First-principles data

According to r2SCAN, HfInTe2 [R-3m] has a volume per atom of 33.7 Å³/atom. According to r2SCAN, HgGa4As4S [R3m] has an effective mass of electrons of 0.05 m_0. At the B1WC level, CdBe₃S₂Te₂ [Pm, #6] shows a theoretical band gap of 2.33 eV. According to PBEsol, BeCd₂Se₃ [Cc, #9] (remark: without LO-TO splitting) has a highest Γ-point phonon frequency of 478 cm-1. At the MACE-MPA-0 (machine-learned potential) level, η-AuSn₄ [Ccce, #68] (+3% uniaxial strain along [100], other dimensions held) (remark: without LO-TO splitting) shows a highest Γ-point phonon frequency of 114 cm-1. According to PBEsol, nisbite (nickel diantimonide) has a volume per atom of 20.6 Å³/atom. As measured, NiSb2 (Pnnm) has a volume of 20.95 Å³/atom (diffraction). According to r²SCAN+rVV10, Co₂NiAl₃ [C2/m, #12] has a formation enthalpy of -0.35 eV per atom. At the PET-OMat-S (machine-learned potential) level, Be2PbSiP4 [I-4] shows a formation enthalpy of -0.20 eV per atom.